{"formula": "AlSiO3", "sg": "P-31m", "xc": "MACE-MPA-0+D3(BJ) (machine-learned potential)", "incompressibility [GPa]": 141}
{"formula": "intermetallic YAu4Ag2", "sg": "I4/mmm", "xc": "DFT (PBEsol)", "N(E) within ~0.2 eV of EF [states/eV per atom]": 0.551, "Voigt–Reuss–Hill shear modulus [GPa]": 29.58, "Hill Young's modulus EH [GPa]": 82.46, "elastic stiffness constant C11 [GPa]": 165.1, "elastic stiffness constant C12 [GPa]": 117.9, "elastic stiffness constant C13 [GPa]": 97.15}
{"formula": "gamma′-TaCo3", "case": "biaxially strained by +1.5% in the (001) plane", "xc": "vdW-DF-cx", "remark": "without LO-TO splitting", "highest optical phonon frequency at Γ [cm⁻¹]": 261}
{"formula": "SrBO3", "sg": "P1", "xc": "r2SCAN meta-GGA", "minimum optical phonon frequency ω_min at the Γ point (imaginary modes negative) [cm⁻¹]": 67.84, "one-third of the trace of the high-frequency dielectric tensor": 2.686, "orientationally averaged refractive index in the long-wavelength limit": 1.639}
{"formula": "Ba2Sr4Se3Te3", "sg": "C2/m", "xc": "r2SCAN meta-GGA", "formation energy from the elements [eV per atom]": -2.20}
{"formula": "intermetallic Nb3Ta2Mo", "sg": "Amm2", "xc": "DFT (PBEsol)", "incompressibility [GPa]": 204}
{"formula": "zinc aluminum gallium oxide (Zn4AlGa3O10)", "sg": "Fmm2", "xc": "r2SCAN meta-GGA", "minimum optical phonon frequency ω_min at the Γ point (imaginary modes negative) [cm⁻¹]": -275.5, "one-third of the trace of the high-frequency dielectric tensor": 4.143, "orientationally averaged refractive index in the long-wavelength limit": 2.035}
{"formula": "Hf3SnO8", "sg": "P-43m", "xc": "PET-OMAD-S+D3(BJ) (machine-learned potential)", "cell volume per atom [Å³/atom]": 10.7}
{"formula": "lithium iridium telluride (LiIrTe2)", "sg": "P-3m1", "xc": "DFT-LDA", "remark": "without LO-TO splitting", "highest optical phonon frequency at Γ [cm⁻¹]": 329}
{"formula": "beryllium nitride (Be3N2)", "sg": "P63/mmc", "case": "biaxially strained by +2.4% in the (0001) plane", "xc": "DFT-LDA", "calculated direct gap Eg,dir [eV]": 4.598, "experiment": "Be3N2 (Ia-3): band gap 3.8 eV (film, ellipsometry)"}
{"formula": "Ga3Al2N2P3", "sg": "I-4m2", "xc": "PET-MAD-S 1.6 (machine-learned potential)", "incompressibility [GPa]": 111}
{"formula": "rubidium indium thallium selenide (RbIn2TlSe4)", "sg": "P-6m2", "case": "biaxially strained by +1% in the (10-10) plane", "xc": "DFT (PBEsol)", "cell volume per atom [Å³/atom]": 27.5}
{"formula": "titanium molybdenum vanadium nitride (Ti2MoVN4)", "sg": "P3m1", "xc": "DFT (PBEsol)", "minimum optical phonon frequency ω_min at the Γ point (imaginary modes negative) [cm⁻¹]": 156.5}
{"formula": "AgCuHgSnS4", "sg": "I-4", "case": "biaxially strained by +1.5% in the (100) plane", "xc": "MACE-MPA-0 (machine-learned potential)", "remark": "without LO-TO splitting", "highest optical phonon frequency at Γ [cm⁻¹]": 301}
{"formula": "YSc3C2S2", "sg": "P3m1", "xc": "SevenNet-0 (machine-learned potential)", "cell volume per atom [Å³/atom]": 16.3}
{"formula": "Rb2CdHgSb2", "sg": "P-6m2", "xc": "PET-MAD-S 1.6 (machine-learned potential)", "cell volume per atom [Å³/atom]": 36.9}